When KH (Fm-3m) is measured, the formation enthalpy is -58 kJ/mol (cubic). rock-salt KH was studied in DFT-PBEsol, where its formation enthalpy equals -0.22 eV atom⁻¹. rutile-type FeF$_{2}$ was studied in revPBE, where its calculated direct band gap equals 0.52 eV. Cs2In2(Te4O10)(TeO3)2 [P-1] was studied in revTPSS, where its cell length a equals 5.840 angstrom, its unit cell dimension b equals 7.962 angstrom, its length of lattice vector c equals 11.253 angstrom, its unit cell angle ∠(b, c) equals 77.93 deg, its angle β between lattice vectors a and c equals 89.76 deg and its unit cell angle ∠(a, b) equals 72.00 deg. In experiments on CsGdHgSe3 (Cmcm), the volume is 30.58 Å³/atom (153 K, diffraction). Within rVV10, CsGdHgSe$_{3}$ [Cmcm] is found to have a mean atomic volume of 32.2 Å³ per atom. SrIn$_{2}$As$_{2}$ [P6$_{3}$/mmc] was studied in DFT (r2SCAN), where its formation enthalpy equals -0.81 eV atom⁻¹. α-Li$_{3}$N (single point on the r2SCAN geometry) was studied in hybrid DFT (HSE06), where its calculated direct band gap equals 2.23 eV. In experiments on NiCl2 (R-3m), the volume is 20.31 Å³/atom (diffraction). Within rVV10, CdCl2-type NiCl2 [R-3m] is found to have a mean atomic volume of 19.9 Å³ per atom. In the lab, BaMoO4 (I41/a) shows a = 5.572, c = 12.8 Å (tetragonal, ball-milled 5 h at 500 rpm, 24 nm crystallites, powder XRD). Within DFT-PBEsol, scheelite-type BaMoO$_{4}$ is found to have a cell length a of 5.576 angstrom and a length of lattice vector c of 12.635 angstrom.